Calculated properties

Compound	Symmetry	Case	Functional	Remark	Total (electronic + ionic) dielectric constant	expt.
trigonal HMgPRa	P3m1	(0001)-plane biaxial strain: +1%	r²SCAN	-	14	-
RbScS2O8	P-3m1	-	LDA	-	7	-
rhombohedral BaO₈S₂Zn	R3̄	-	PBEsol	-	10	-
trigonal Mg₂Se₅TeZn₄	P3	-	r²SCAN	-	9	-
BaMg2P2O8	P-3	-	r2SCAN+D4	-	8	-
dreyerite (BiO₄V)	-	(001)-plane biaxial strain: +0.8%	PBEsol	-	44	unstrained BiO4V (C2/c): static permittivity = 68 (polycrystal, microwave measurement at 5 GHz)
rhombohedral AsLaSSr	R3m	[112̄0]–[0001] shear strain: +5.4%	PBEsol	doubtful	24	-
BaMgTiSe4	P4/nbm	-	PBEsol	-	8	-
monoclinic BiO₄Rb₂Sb	C2	-	PBEsol	-	11	-
NaAg2InCl6	R3	-4.5% biaxial strain in the (0001) plane, other dimensions held	PBEsol	-	8	-
tetragonal MgN₄SiY₂	I4̄2m	-	r2SCAN+D3(BJ)-ATM	-	12	-
trigonal AcO₆SSc	P312	-	PBEsol	-	19	-